DFT results

Calculations on L12 Pt$_{3}$Ag in Pm$\bar{3}$m ((110)-plane biaxial strain: +1.5%) with WC yield a density of states N(E) averaged over approximately E$_{F}$ ± 0.2 eV of 0.895 states/eV per atom.

Calculations on Ag$_{3}$Zn$_{3}$AlSn in Pm (fixed Ag$_{3}$Zn$_{3}$InSn cell) with r2SCAN meta-GGA (remark: doubtful) yield a density of states N(E) averaged over approximately E$_{F}$ ± 0.2 eV of 0.287 states/eV per atom.

Calculations on TiNbAl$_{6}$ in C2/m with r2SCAN meta-GGA (remark: doubtful: it includes the strain energy of another functional's geometry) yield a formation enthalpy of -0.46 eV per atom.

With PET-OMAD-S (machine-learned potential), we obtain for AlNbC2 in P63mc a stiffness matrix element C44 of 60.43 GPa, a Poisson's ratio (Hill) of 0.349, a longitudinal sound velocity v$_{l}$ (polycrystalline) of 6.937 km s⁻¹, a S-wave velocity of the polycrystalline material of 3.340 km s⁻¹ and a θ$_{D}$ from elastic constants of 475.0 K.

With GGA-PBEsol, we obtain for cobalt(II) chromite (CoCr$_{2}$O$_{4}$) in F$\bar{4}$3m a net spin moment of 0.85 μB/atom. Measurements on CoCr2O4 (spinel, Fd-3m) find a saturation moment per atom of 0.0257 μB (4 K).

With PBE+D3(BJ), we obtain for W3MoS4Se4 in Cm (-1.6% biaxial strain in the (100) plane) a theoretical bandgap of 0.87 eV.

Calculations on ordered Si$_{0.5}$Ge$_{0.3}$Sn$_{0.2}$ in R3m (under an applied pressure of 1 GPa) with GGA-PBEsol yield a lattice constant a of 3.972 Å, a c lattice constant of 50.16 Å, a mass per unit volume of 4.330 g cm⁻³, a mean NN distance of 2.425 Å, a shortest Ge–X distance (X in the first shell) of 2.386 Å and a largest Ge–ligand distance in the first coordination shell of 2.620 Å.

With SevenNet-0 (machine-learned potential), we obtain for CoIrPt2CuAl5 in Pm a modulus of rigidity (Hill average) of 15.96 GPa, a polycrystalline Young's modulus (Hill) of 46.25 GPa, a Poisson's ratio (Hill) of 0.449, a longitudinal sound velocity v$_{l}$ (polycrystalline) of 4.123 km s⁻¹, a S-wave velocity of the polycrystalline material of 1.252 km s⁻¹ and a θ$_{D}$ from elastic constants of 177.5 K.

Calculations on SrAl$_{2}$B$_{2}$O$_{7}$ in R32 with PBE0@PBE yield a theoretical bandgap of 7.21 eV.

With HSEsol, we obtain for fluorite titanium(IV) oxide in Fm$\bar{3}$m a theoretical bandgap of 2.51 eV. Measurements on TiO2 (phase not stated) find a band gap of 3.1 eV (298 K).

Calculations on K$_{2}$Hg$_{3}$Ge$_{2}$Se$_{8}$ in C2 with GGA-PBE yield a cell volume per atom of 31.8 Å^3/atom. As measured, K2Hg3Ge2Se8 (Aea2) has a volume of 28.50 Å³/atom (diffraction).

Calculations on ZrTiSiGe in Pmm2 with r2SCAN meta-GGA yield a density of states N(E) averaged over approximately E$_{F}$ ± 0.2 eV of 0.428 states/eV per atom.

With GGA-PBEsol, we obtain for ordered SnS$_{0.5}$Se$_{0.5}$ in P4/mmm (fixed Cd$_{2}$SSe cell) a wavenumber of the lowest-lying optical phonon at the Brillouin zone centre (negative if imaginary) of 42.41 cm^-1.

Calculations on Te$_{2}$MoO$_{9}$ in Cmmm with rSCAN (remark: doubtful: it includes the strain energy of another functional's geometry) yield a formation enthalpy of -1.31 eV per atom.

Calculations on SiGe3 in P-4m2 (-1% biaxial strain in the (001) plane) with Tersoff (force field) yield a cell volume per atom of 21.7 Å^3/atom.

Calculations on a 2D sheet of In$_{6}$Se$_{5}$S (biaxial strain ε$_{∥}$ = +1.2%) with HSE06@PBE yield a theoretical minimum direct band gap of 2.288 eV.